DFT results

crystal	space group	case	theory	volume [Å³ per atom]	expt.
Sr$_2$Zn$_2$O$_2$SeTe	P3m1	-	PBEsol	21.5	-
Hf$_3$InN$_4$	Pm$\bar{3}$m	-	HSE06	11.9	-
CuGaSeTe	I212121	-	r²SCAN	24.5	-
Sr$_4$SnTe$_5$	R$\bar{3}$m	-	LDA	34.3	-
Ti$_3$MoRu$_2$	P4/mmm	-	HSE06	14.7	-
WSi$_3$C$_4$	Amm2	-	TM	11.0	-
baddeleyite-type NbNO	-	-	ωB97X	10.7	volume 10.65 Å³/atom (diffraction)
Ba4RhAsBrCl	P2/m	+2% uniaxial strain along [010]	PBEsol	34.5	-